Calculated properties

- Al3As2Sb (I-4m2), +1.5% uniaxial strain along [001]: r2SCAN+D3(BJ) calculated band gap 1.47 eV
- Li3AgAuH5 (Imm2): PBE+D3(BJ) calculated band gap 0.53 eV
- GeSi2 (Imma): DFT-HSE06 calculated band gap 1.02 eV
- Be3MgO4 (I-42m), -1% biaxial strain in the (100) plane: PBE0 calculated band gap 8.52 eV
- chalcopyrite MgGeP2: HSE06@PBE calculated band gap 2.15 eV [expt.: MgGeP2 (sphalerite, F-43m): band gap = 2.0 eV]
- Na2CdF2Cl2 (P4/mmm): PBE0 calculated band gap 5.19 eV
- Ca2AlTaO6 (P4/mmm), on the lattice of Pb2AlTaO6: HSE06@PBE calculated band gap 3.70 eV
- cubic perovskite CaSnO3: DFT (LDA) calculated band gap 1.99 eV [expt.: CaSnO3 (Pnma): band gap = 4.4 eV (powder, diffuse reflectance)]